SrLaAgSSe2 in No. 63 by r²SCAN => calculated band-gap energy 1.99 eV
Li3ClI2 in No. 44, (001)-plane biaxial strain: +1.5%, cell clamped out of plane by r²SCAN+D3(BJ) => calculated band-gap energy 4.74 eV
Hg3Zn2Te5 in No. 119, uniaxial [001] strain of +2.4% by DFT-LDA => calculated band-gap energy 0.00 eV
GeSe in No. 129, lattice fixed to that of GeS by HLE17 => calculated band-gap energy 0.46 eV [experimental value: unstrained GeSe (Pnma): band gap 1.08 eV (powder, optical reflectance)]
WAs2 in No. 12, biaxial ε∥ = +2.4%, (010) plane by HSE => calculated band-gap energy 0.00 eV
CaCdAsH in No. 186, uniaxial [11-20] strain of +1% by B1WC => calculated band-gap energy 1.90 eV
NiCo2Ge2 in No. 156 by HSE => calculated band-gap energy 0.00 eV
Mo2Ru in No. 67, lattice fixed to that of Mo2Ag by HISS => calculated band-gap energy 0.00 eV
alpha-TeO2 in No. 92 by HSE12s+SOC => calculated band-gap energy 4.18 eV [experimental value: optical gap 3.75 eV (α)]
Au2HfCl2Br4 in C2/m by DD-r²SCANH => calculated band-gap energy 3.60 eV
IrRhSn4 in No. 123 by HSEsol+SOC => calculated band-gap energy 0.00 eV
Ta3Mo5 in No. 123 by GGA-PBEsol => calculated band-gap energy 0.00 eV
SrCdH2O2F2 in No. 6, lattice fixed to that of CaCdH2O2F2 by LC-ωPBE => calculated band-gap energy 10.78 eV
Zn4SSe3 in I-42m by sX-LDA => calculated band-gap energy 2.45 eV
Zr3PtSe8 in No. 164, pressurized to 6 GPa by rVV10 => calculated band-gap energy 0.00 eV
CoSn2 in No. 225, biaxial ε∥ = +0.5%, (001) plane by HSE => calculated band-gap energy 0.00 eV
Li3Ba2SrP3 in No. 155 by HSE => calculated band-gap energy 1.47 eV
CsNa2RhCl6 in No. 148 by HSE => calculated band-gap energy 3.72 eV
SrBaO4 in C2, on the lattice of SrCaO4 by DD-RSH-CAM => calculated band-gap energy 6.08 eV
LiAlC in No. 216 by GGA-PBEsol => calculated band-gap energy 0.72 eV
HfMnCoGe in F-43m by WC (remark: doubtful: the gap is so narrow that the bands may be crossed or inverted) => calculated band-gap energy 0.04 eV
CaVB4 in P6/mmm, on the lattice of CaNbB4 by GGA-PBEsol => calculated band-gap energy 0.00 eV
ScZrRu2 in No. 139 by optB86b-vdW => calculated band-gap energy 0.00 eV
MgLa2GeO6 in No. 148 by HSE => calculated band-gap energy 6.11 eV
Sr4CdHgAs4 in No. 8 by optB88-vdW => calculated band-gap energy 0.22 eV
InHOSe in No. 11 by CAM-B3LYP => calculated band-gap energy 4.37 eV
ZnO by r²SCAN => calculated band-gap energy 1.22 eV [experimental value: band gap 3.2 eV (300 K)]
AgGaS2 in C2/m by evGW0@r²SCAN => calculated band-gap energy 1.84 eV [experimental value: AgGaS2 (I-42d): band gap 2.67 eV (powder, UV-visible diffuse reflectance)]
CdMg3S2Te2 in No. 6, biaxial ε∥ = +0.75%, (001) plane by r²SCAN => calculated band-gap energy 1.51 eV
MnNi2SnN in No. 123 by HSEsol => calculated band-gap energy 0.00 eV
KBSiS4 in No. 82 by HSE => calculated band-gap energy 4.57 eV
CrCdAlF6 in No. 149, lattice fixed to that of CrCdInF6 by r²SCAN => calculated band-gap energy 2.59 eV